First-principles data

At the PBEsol level, MgZnPI in P3m1 (+0.8% biaxial strain in the (0001) plane) shows a lattice parameter a of 4.309 angstrom, a c-axis length of 6.997 angstrom, a crystal density of 3.654 g/cc, an avg. NN distance r_NN of 2.450 angstrom, a smallest first-neighbour distance of zinc of 2.224 angstrom and a distance from zinc to the furthest atom in its first coordination sphere of 2.224 angstrom.
When Al1 Cl3 (C2/m) is measured, a = 5.914, b = 10.234, c = 6.148 Å (diffraction structure refinement, on the paper's own axes). When unstrained Al1 Cl3 (C2/m) is measured, the density is 2.44 g/cm³ (given as relative density). At the PBE+D3(BJ) level, monoclinic Al1 Cl3 in C2/m, monoclinic (under biaxial strain of +1% in the (001) plane) shows a lattice parameter a of 5.991 angstrom, a b of 10.37 angstrom, a c-axis length of 6.145 angstrom, a crystal density of 2.446 g/cc, an avg. NN distance r_NN of 2.336 angstrom and a smallest first-neighbour distance of chlorine of 2.336 angstrom.
At the PBEsol level, monoclinic ordered Hf0.25Zr0.25Ti0.5Si in Pm, monoclinic (under biaxial strain of +2% in the (010) plane) shows a lattice parameter a of 5.223 angstrom, a b of 3.638 angstrom, a c-axis length of 6.801 angstrom, a crystal density of 6.139 g/cc, an avg. NN distance r_NN of 2.530 angstrom and a smallest first-neighbour distance of zirconium of 2.703 angstrom.
At the PBE level, SnCSi2O8 in C2 (at 4 GPa) shows a lattice parameter a of 6.286 angstrom, a b of 6.309 angstrom, a c-axis length of 7.020 angstrom, a crystal density of 3.756 g/cc, an avg. NN distance r_NN of 1.562 angstrom and a smallest first-neighbour distance of silicon of 1.631 angstrom.